Computed values

compound  space group  case  expt.  theory  remark  result
Al2FeOs2Ti  Cmmm, no. 65  (311)-oriented surface  -  r²SCAN  -  work function 4.82 eV
Al9Mn3Y2  Cmcm, no. 63  (201)-oriented surface  -  r²SCAN  -  specific surface energy 1.55 J m⁻²
willemite-II silicon nitride  I-43d, no. 220  -  Si3N4 (Fd-3m): band gap = 5.05 eV  HSE06  -  calculated Eg^dir 5.72 eV
C4TaTi3  Pm-3m, no. 221  (100)-oriented surface  -  the study of adsorption in HSE06+D4 (starting from r2SCAN's structures)  -  adsorption energy of hydrogen from HSE06 with the D4 dispersion correction -0.39 eV
La3Ni8P8  P4/mmm, no. 123  -  -  r²SCAN  -  volumetric mass density 6.18 g/cc; energy relative to the most stable decomposition products 53 meV/atom; cohesion energy 4.91 eV/atom; DOS at the Fermi level 0.63 per eV per atom
Lu2MnCo5B2  P4/mbm  -  -  r²SCAN  the magnetic order is undecided  magnetic moment per atom 0.00 μB per atom
BSi3Ta3V2  P63/mcm, no. 193  -  -  r²SCAN  -  V/N 13.4 Å^3/atom
PdSiTi  Pnma, no. 62  (101)-oriented surface  -  r²SCAN  -  specific surface energy 2.26 J m⁻²